First-principles data

F2Hg2O in #12 by HSE06 hybrid DFT -> volume per atom 16 A^3/atom
Ruddlesden-Popper Ba2SnO4 in I4/mmm by r2SCAN+rVV10 -> volume per atom 16 A^3/atom; vs experiment: volume = 16.17 Å³/atom (diffraction)
K2PbCl4 (potassium tetrachloroplumbate(II)) in #55 by r2SCAN+rVV10 -> volume per atom 31 A^3/atom
CsSn4S8 in R-3m by r2SCAN+rVV10 -> volume per atom 31 A^3/atom
BiNi2Sc5 in #140 by r2SCAN meta-GGA -> volume per atom 21 A^3/atom
τ-B6Ni20Ti3 by r2SCAN meta-GGA -> volume per atom 10 A^3/atom
CIn2Ti2 in #164, no spin by r2SCAN meta-GGA -> volume per atom 17 A^3/atom
Ca2O4V in #14 by r2SCAN+U -> volume per atom 13 A^3/atom
Ga24In7LaO48 in #8 by B3LYP -> volume per atom 12 A^3/atom
CeScSi-type GdGeTi by r2SCAN meta-GGA -> volume per atom 22 A^3/atom; vs experiment: volume = 21.17 Å³/atom (diffraction)
LaLi4Pd2 in #136 by r2SCAN meta-GGA -> volume per atom 18 A^3/atom
Li2Si in #166 by r2SCAN+rVV10 -> volume per atom 17 A^3/atom